Simulation summary

[DFT (PBEsol)] Lu4Ti3O12 (space group No. 148), under biaxial strain of -1% in the (0001) plane: atomic volume = 10.9 A^3/atom
[DFT (r2SCAN)] MgSnO3 (magnesium metastannate) (space group No. 160): atomic volume = 13.3 A^3/atom
[DFT (PBE)] Li3As (lithium arsenide) (space group No. 191): atomic volume = 22.0 A^3/atom; vs experiment: Li3As (P63/mmc): volume 16.27 Å³/atom (diffraction)
[DFT (r2SCAN)] SnSi7 (space group No. 215): atomic volume = 21.7 A^3/atom
[DFT (PBE)] HfZrO4 (space group I41/a), +1% biaxial strain in the (001) plane: atomic volume = 11.6 A^3/atom
[DFT (PBEsol)] PbZn2SSe2 (space group No. 164): atomic volume = 20.4 A^3/atom
[DFT (PBE)] LiFeF4 (space group No. 141) (remark: not the ground state): atomic volume = 11.8 A^3/atom
[DFT (PBEsol)] Zn2As2O7 (zinc pyroarsenate) (space group No. 12), under biaxial strain of -2% in the (010) plane: atomic volume = 11.8 A^3/atom; vs experiment: unstrained Zn2As2O7 (C2/c): volume 12.13 Å³/atom (240 K, diffraction)
[SevenNet-0 (machine-learned potential)] Mg2PBr (space group No. 160), under biaxial strain of -1% in the (11-20) plane: atomic volume = 27.1 A^3/atom
[DFT (LDA)] WMo3N4 (space group No. 164), -1% axial strain in the [1-100] direction: atomic volume = 9.6 A^3/atom
[rVV10] CdSn5S6 (space group Pm), +1.5% biaxial strain in the (010) plane: atomic volume = 25.7 A^3/atom
[PET-OMAD-S+D3(BJ) (machine-learned potential)] Cd2AsCl (space group P3m1), -2.4% biaxial strain in the (0001) plane: atomic volume = 27.0 A^3/atom
[EAM (force field)] Pt3Pd5 (space group Cmm2): atomic volume = 14.7 A^3/atom
[DFT (PBEsol)] CaSn (space group No. 63): atomic volume = 29.4 A^3/atom
[GFN1-xTB (tight binding)] CoNi3Si8 (space group No. 47), under biaxial strain of +1% in the (001) plane: atomic volume = 14.7 A^3/atom
[DFT (LDA)] Zn4SSe3 (space group P-6m2) (remark: doubtful: it relaxed to a cell whose proportions differ from the given one's by over 8%): atomic volume = 21.0 A^3/atom
[PET-OMat-S+D3(BJ) (machine-learned potential)] delafossite CuInO2 (space group R-3m), +2% biaxial strain in the (0001) plane: atomic volume = 14.3 A^3/atom; vs experiment: unstrained CuInO2 (R-3m): volume 13.60 Å³/atom (diffraction)
[PET-MAD-S 1.6 (machine-learned potential)] Au5Bi (space group No. 155), -0.8% axial strain in the [1-100] direction (remark: doubtful: it relaxed to a cell whose proportions differ from the given one's by over 8%): atomic volume = 19.4 A^3/atom
[DFT (PBE)] Y3Sc2AlN6 (space group No. 156): atomic volume = 12.6 A^3/atom
[DFT (PBEsol)] Fe9CoPd2 (space group No. 123), under biaxial strain of +0.75% in the (001) plane: atomic volume = 12.0 A^3/atom
[GFN1-xTB (tight binding)] willemite-II Si3N4 (space group I-43d): atomic volume = 10.4 A^3/atom; vs experiment: Si3N4 (P63/m): volume 10.39 Å³/atom (150 K, diffraction)
[DFT (PBEsol)] TaVSe5 (space group No. 107), at a pressure of 2 GPa: atomic volume = 34.7 A^3/atom
[DFT (LDA)] CdGeN2 (cadmium germanium nitride) (space group No. 156), under biaxial strain of +2% in the (10-10) plane: atomic volume = 13.5 A^3/atom
[vdW-DF] Sn2Ge3S5 (space group No. 12): atomic volume = 24.2 A^3/atom
[DFT (PBE)] Zr2PbO3 (space group P-6m2) (remark: doubtful: it relaxed to a cell whose proportions differ from the given one's by over 8%): atomic volume = 16.8 A^3/atom
[DFT (LDA)] MoP (molybdenum phosphide) (space group No. 194): atomic volume = 14.0 A^3/atom; vs experiment: MoP (P-6m2): volume 14.35 Å³/atom (diffraction)
[DFT (PBE)] Cd4Mg3ZnTe8 (space group No. 119), at a pressure of 1 GPa: atomic volume = 34.4 A^3/atom
[PET-MAD-S 1.6 (machine-learned potential)] CaTlBi (space group F-43m): atomic volume = 34.9 A^3/atom
[DFT (PBEsol)] K2TaNbO6 (space group No. 123): atomic volume = 12.7 A^3/atom
[DFT (PBEsol)] SnSi2 (space group No. 156): atomic volume = 24.5 A^3/atom
[DFT (PBE)] Li2PbSi (space group No. 194): atomic volume = 22.5 A^3/atom
[DFT (PBEsol)] Mg3Cd5O8 (space group No. 6): atomic volume = 14.6 A^3/atom